Simulation summary

[r²SCAN+rVV10] monoclinic SnAt2 (No. 12): volume = 42.9 Å³/atom
[r2SCAN] L12 TaIr3: Poisson's ratio (Hill average) = 0.234, longitudinal speed of sound in a polycrystal = 5.570 km/s, transverse speed of sound in a polycrystal = 3.283 km/s, elastic Debye temperature = 440.3 K
[r²SCAN0] monoclinic Al6As5Sb (No. 6), neutral aluminum-site vacancy (V_Al) (site 2 of 6), 24-atom simulation cell (remark: doubtful): calculated widest gap near the Fermi level = 1.156 eV, net spin moment of the cell = 0.250 μB, largest spin moment on one atom = 0.143 μB
[PBEsol] monoclinic Fe3PdNi6 (No. 11), (001) surface, film thickness 8.2 Å: density of states within about 0.2 eV of the Fermi level = 1.061 states/eV per atom, spin polarisation near the Fermi level = -65.49 %, largest spin moment on one atom = 2.945 μB
[HSE06] HgZn3Te4 (Cm), (010) surface, 6.5 Å film: electron affinity = 3.48 eV
[MACE-MPA-0+D3(BJ) (machine-learned potential)] trigonal RbAgPtF6 (No. 149), neutral silver self-interstitial (Ag_i), supercell size: 27 atoms, reference: pure elements: formation energy = 1.14 eV
[HSE06] cubic Ba2ZrSnO6 (No. 225), arsenic atom occupying an oxygen lattice site (As_O), 1 in every 24 substituted: calculated widest gap near the Fermi level = 2.476 eV, net spin moment of the cell = 1 μB, largest spin moment on one atom = 0.362 μB; vs experimental value: undoped BaZr0.5Sn0.5O3 (alloy, Pm-3m): band gap = 4.2 eV (UV-vis diffuse reflectance at room temperature)
[HSE06] Co2Sn3 (P63/mmc), (0001) surface, 12.6 Å film: density of states within about 0.2 eV of the Fermi level = 0.367 states/eV per atom
[r2SCAN] Ti7Co3 (P63mc), neutral Ti interstitial, 40-atom cell: largest shift of a host atom = 0.429 Å
[r²SCAN+SOC] triclinic Ag7Al3 (No. 2), zinc atom occupying an aluminum lattice site (Zn_Al) (next to 12 Ag), 1 in every 9 substituted (remark: doubtful: it includes the strain energy of another functional's geometry): substitution energy = 0.05 eV
[PBEsol] orthorhombic MgScRhIn3 (No. 51), hafnium atom occupying a scandium lattice site (Hf_Sc), 1 in every 4 substituted: density of states within about 0.4 eV of the Fermi level = 0.357 states/eV per atom
[PBEsol] TaNb2Mo3 (P4/mmm), V substituting for Nb, 1 in 8: substitution energy = 0.24 eV
[MACE-MPA-0 (machine-learned potential)] trigonal Mn3Se4Te2 (No. 156), neutral selenium-site vacancy (V_Se) (site 1 of 4), supercell size: 36 atoms, reference: pure elements (remark: doubtful: it includes the strain energy of another functional's geometry): formation energy = 1.16 eV
[MACE-MPA-0 (machine-learned potential)] tetragonal AgAlSiTe4 (No. 82): shear modulus (Hill average) = 14.14 GPa, Young's modulus (Hill average) = 36.31 GPa, elastic constant C11 = 40.32 GPa, elastic constant C12 = 18.08 GPa, elastic constant C13 = 24.02 GPa, elastic constant C33 = 39.61 GPa
[r2SCAN] tetragonal Co2PtNi2Al5 (No. 123): lattice constant a = 2.816 Å, lattice constant c = 15.24 Å, density = 7.768 g/cm³, mean distance to the nearest neighbour = 2.485 Å, shortest distance between two atoms = 2.457 Å
[HSE06] cubic PdAl2 (No. 225), ruthenium atom occupying a palladium lattice site (Ru_Pd), 1 in every 16 substituted (remark: doubtful: it includes the strain energy of another functional's geometry): substitution energy = 1.10 eV